- HgZn3(CN2)4 (I-42m): r²SCAN volume per atom 14.0 Å³/atom
- silver(I) dicyanamide (P2₁/m): r2SCAN+rVV10 volume per atom 13.4 Å³/atom [experiment: AgC2N3 (Pnma): volume 14.53 Å³/atom (diffraction)]
- NaSn₃P₃ (Pmc2₁): r²SCAN volume per atom 27.0 Å³/atom
- MgZn₂O₃ (Imm2): r²SCAN volume per atom 11.8 Å³/atom
- BiZrTe3 (R3m): r2SCAN+D3 volume per atom 31.3 Å³/atom
- LiCaMgFeO₄ (P2₁/m): r2SCAN+U+rVV10 volume per atom 12.3 Å³/atom
- RbLi2I2Br (Imm2): r²SCAN volume per atom 36.0 Å³/atom
- Ta2W2O11 (C2/m): r2SCAN+U volume per atom 13.8 Å³/atom
- ordered In₀.₈Ga₀.₂N (P4₂/mnm): r2SCAN+rVV10 volume per atom 15.2 Å³/atom
- LiMnF₃ (P3c1): r2SCAN+U volume per atom 11.4 Å³/atom
- SiB₄O₈ (C2): r²SCAN volume per atom 8.1 Å³/atom
- cubic perovskite strontium manganese trioxide: r²SCAN volume per atom 10.9 Å³/atom [experiment: SrMnO3 (P63/mmc): volume 11.64 Å³/atom (diffraction)]
- Ba₆Ru₂NH₁₂F (P4/mnc): r²SCAN volume per atom 14.9 Å³/atom
- NdSb₅O₁₂ (R-3m): r²SCAN volume per atom 13.9 Å³/atom
- Ba₃SiO (P6₃/m): HSEsol volume per atom 29.7 Å³/atom
- CaY2S3 (P-3m1): r²SCAN volume per atom 21.7 Å³/atom
- zinc-blende InAs (F-43m): rev-vdW-DF2 volume per atom 29.0 Å³/atom [experiment: volume 27.79 Å³/atom (diffraction)]
- Co₃Ge (Pm-3m): r²SCAN volume per atom 11.6 Å³/atom
- Ti₅Sn₂H₈ (P4/mmm): PBEsol volume per atom 9.9 Å³/atom
- CaCuO₂ (Cmmm): r2SCAN+U volume per atom 11.8 Å³/atom
- FeNiPt₂ (P4/mmm): r²SCAN volume per atom 13.5 Å³/atom
- Cu₄B₄TeSe₇ (P1): HSE06 volume per atom 17.6 Å³/atom
- ordered Sc₀.₅In₀.₅N (R-3m): r2SCAN+rVV10 volume per atom 11.9 Å³/atom
- Ti8Ta5N15 (P-1): r²SCAN volume per atom 10.4 Å³/atom
- cobalt arsenide sulfide (Pbca): r²SCAN volume per atom 14.5 Å³/atom [experiment: CoAsS (Pca21): volume 14.51 Å³/atom (diffraction)]
- ordered Hf₀.₈₇₅Ti₀.₁₂₅O₂ (P-4m2): r²SCAN volume per atom 10.9 Å³/atom
- RaBaSi (Pnma): r²SCAN volume per atom 40.4 Å³/atom
- Na₂Zn₁₇ (R-3m): PBEsol volume per atom 15.5 Å³/atom
- InGeSe (P-3m1): HSE06+D3 volume per atom 26.2 Å³/atom
- AgCd3 (I4/mmm): r²SCAN volume per atom 19.9 Å³/atom
- CdBe₅Se₆ (Cm): HSE06 volume per atom 18.7 Å³/atom
- dicesium oxide (P4₂/mnm): r²SCAN volume per atom 35.3 Å³/atom [experiment: Cs2O (R-3m): volume 33.10 Å³/atom (diffraction)]